DFT results

| formula | space group | system | observed | theory | remark | theoretical bandgap energy [eV] |
|---|---|---|---|---|---|---|
| ordered Hf0.5Zr0.5O2 | No. 11 | - | - | PBE | - | 4.3 |
| SnSi4C3Ge2 | No. 160 | - | - | r2SCAN+SOC | - | 0.0 |
| Sr2MnSnO6 | No. 164 | - | - | HSE06 | doubtful: the step to a band edge, which was taken from another method's bands, may not hold here | 3.8 |
| ZrSiO4 | I41/amd | (110) surface, 7.1 Å film | bulk ZrSiO4 (body-centred tetragonal, I41/amd): band gap 6.5 eV (approximate) | PBE | - | 4.1 |
| ordered Ge0.75Si0.25 | No. 186 | (10-10) facet, 10.2 Å film with H-terminated surfaces | - | HSE06@PBE | - | 1.5 |
| GeSi2 | No. 12 | - | - | PBE0@PBE | - | 1.7 |
| ordered Mg0.5Zn0.5O | No. 156 | - | Mg0.5Zn0.5O (alloy): band gap 4.5 eV (film, metastable solid solution) | HSE06@PBE | - | 3.6 |
| BiSbTe3 | P21/m | sheet, 2 layers | - | LDA | - | 0.4 |
| NaMgSb | No. 36 | - | - | PBEsol | - | 0.7 |
| TaMo2S5Se | Cm | sheet, 1 layer | - | optB88-vdW | - | 0.0 |
| NiAg | R-3m | (10-10) surface, 5.4 Å film | - | PBEsol | - | 0.0 |
| Au6CdZrSe4S2 | P1 | - | - | PBE0@PBE | - | 1.6 |
| ordered Sc0.5In0.5N | No. 141 | (001) facet, t_film = 9.1 Å | - | optB88-vdW | - | 0.2 |
| beta-BaZn2As2 | - | (101) facet, t_film = 7.8 Å | bulk BaZn2As2 (tetragonal ThCr2Si2-type (beta), I4/mmm): band gap 0.23 eV (ceramic, four-probe dc conductivity) | PBEsol | - | 0.6 |
| CsCl-type HfRu | - | (110) facet, t_film = 11.3 Å | - | WC | - | 0.0 |
| WMoC | No. 18 | (001) facet, t_film = 6.0 Å | - | r2SCAN | - | 0.0 |